Simulation summary

formula, symmetry, theory, remark, result, experiment
θ-Fe4Al13, C2/m, BLYP, -, lattice parameter a 15.522 angstrom; lattice parameter b 8.141 angstrom; lattice parameter c 12.576 angstrom; angle between the a and c axes 107.77 deg, "a = 15.495, b = 8.084, c = 12.491 Å (monoclinic, powder XRD, on the paper's own axes)"
zinc-blende GaP, F-43m, revPBE+D3, -, highest zone-centre mode frequency (LO/TO splitting included) 401 1/cm; wavenumber of the LO mode at the zone centre 401 1/cm, "zone-centre LO phonon 51 meV, or 411 cm⁻¹ (298 K)"
chalcopyrite CuFeS₂, -, RPBE, -, ΔHf -0.3 eV per atom, "formation enthalpy -190.4 kJ/mol (tetragonal, 298 K)"
α-BiFeO₃, -, revPBE+D3, in its own antiferromagnetic order, total magnetic moment per atom 0.0 μB per atom, "BiFeO3 (perovskite): saturation moment per atom 0.01 μB (in a saturating field, 5 K, weak ferromagnetism of canted antiferromagnet, epitaxial film, SQUID magnetometry)"
orthorhombic PrScO₃, -, r2SCAN0, 4f levels left out, calculated direct gap Eg^dir 7.26 eV, band gap 4.74 eV
RuO2, Pa-3, SCAN, -, lattice parameter a 4.849 angstrom, a = 4.859 Å (time-of-flight neutron powder diffraction)
Na₂SrGeS₄, R3c, LDA, -, lattice parameter a 23.058 angstrom; lattice parameter c 6.805 angstrom, "a = 23.543, c = 6.946 Å (296 K, diffraction)"
chalcopyrite AgGaSe₂, -, PBE0, -, calculated direct gap Eg^dir 2.01 eV, band gap 1.77 eV (optical transmission edge)
Ca₄LaO(BO₃)₃, Cm, revTPSS, -, average volume per atom 13 Å³ per atom, volume 13.01 Å³/atom (diffraction)
cubic Y2O3, Ia-3, GGA-PBE, -, average volume per atom 15 Å³ per atom, volume 14.89 Å³/atom (diffraction)
α-BeBr₂, -, rVV10, -, calculated direct gap Eg^dir 4.95 eV, -
layered perovskite Sr₂RuO₄, -, PBE0, -, K0 146 GPa, -